We ran SCAN+rVV10 on TiSiC2 [P-4m2] (+1.6% uniaxial strain along [100]) and found that its average volume per atom is 11.8 Å³/atom.
We ran optB86b-vdW on IrNiW2 [Pmm2] and found that its average volume per atom is 14.1 Å³/atom.
We ran HSE06 on AsCrOSi [P4/nmm] and found that its average volume per atom is 19.3 Å³/atom.
When Al2As2GaInSb2 [Pm] is calculated with PBEsol, the average volume per atom is 27.0 Å³/atom.
When PdPt2Bi2 [R-3m] is calculated with OFR2, the average volume per atom is 21.0 Å³/atom.
When CsLaTe2 [R3m] is calculated with r2SCAN, the average volume per atom is 44.1 Å³/atom.
When AsGa3N4 [R3m] is calculated with HSE06, the average volume per atom is 12.4 Å³/atom.
When HfMgO6Sc2 [R-3] is calculated with LDA, the average volume per atom is 11.6 Å³/atom.
We ran HSE06 on Ba2LaO6Ru [R-3] (+0.75% biaxial strain in the (0001) plane) (remark: not the ground state) and found that its average volume per atom is 15.6 Å³/atom. In the lab, unstrained Ba2LaO6Ru (P-1) shows a volume of 15.59 Å³/atom (diffraction).
When Hf3Zn [Pm-3m] is calculated with LDA, the average volume per atom is 18.5 Å³/atom.
We ran PBEsol on CaLi4P2 [R-3m] and found that its average volume per atom is 16.1 Å³/atom.
When NbWRuCu [Pmm2] is calculated with r2SCAN+SOC, the average volume per atom is 14.7 Å³/atom.
We ran r2SCAN on MgHg2Zn2S5 [I-4m2] and found that its average volume per atom is 22.6 Å³/atom.
When TlAuI2 [C2/m] is calculated with PBEsol, the average volume per atom is 39.0 Å³/atom.
We ran HSE06 on CaIrRh3Y [R3m] and found that its average volume per atom is 17.5 Å³/atom.
We ran PBEsol on zincblende GeSi [F-43m] (+1.2% biaxial strain in the (111) plane) and found that its average volume per atom is 21.6 Å³/atom.
We ran r2SCAN on Cu2In [Cmcm] (+1% biaxial strain in the (001) plane) and found that its average volume per atom is 15.1 Å³/atom.
When Nb2Ta [C2/m] (+1.5% uniaxial strain along [100]) is calculated with HSE06, the average volume per atom is 18.0 Å³/atom.
We ran HSE06 on molybdenum diselenide [Pa-3] and found that its average volume per atom is 20.6 Å³/atom.
We ran OFR2 on Al3Rh2Ti [P4/mmm] and found that its average volume per atom is 14.1 Å³/atom.
We ran EAM (force field) on Cu3Au-type Pt3Ti and found that its average volume per atom is 15.5 Å³/atom. As measured, it has a volume of 14.80 Å³/atom (diffraction).
We ran PBEsol on CsTe2Y [R3m] and found that its average volume per atom is 37.8 Å³/atom.
When AGSe [P-4m2] is calculated with PBEsol, the average volume per atom is 24.3 Å³/atom. In experiments on AgGaSe2 (I-42d), the volume is 24.42 Å³/atom (diffraction).
When Br2I2ORbTa [C2] is calculated with LDA, the average volume per atom is 28.5 Å³/atom.
When BaCuLaO4 [I4mm] is calculated with MS1, the average volume per atom is 14.1 Å³/atom.
We ran BEEF-vdW on InN4ScY2 [P4/mmm] and found that its average volume per atom is 13.7 Å³/atom.
When Ca2GaNiPt [Imm2] (at 1.5 GPa) is calculated with PBEsol, the average volume per atom is 19.3 Å³/atom.
When Nb2Pd3 [Immm] (-3% uniaxial strain along [010]) is calculated with r2SCAN+SOC, the average volume per atom is 15.8 Å³/atom.
We ran HSE06 on CGe5 [P-6m2] and found that its average volume per atom is 19.1 Å³/atom.
When TiCu2 [Cmcm] is calculated with PET-OMat-S (machine-learned potential), the average volume per atom is 13.4 Å³/atom.
When AsCa4OP [I4mm] is calculated with mBEEF, the average volume per atom is 22.7 Å³/atom.
We ran PET-OMat-S (machine-learned potential) on CoIn2Sr [Cmcm] and found that its average volume per atom is 24.0 Å³/atom.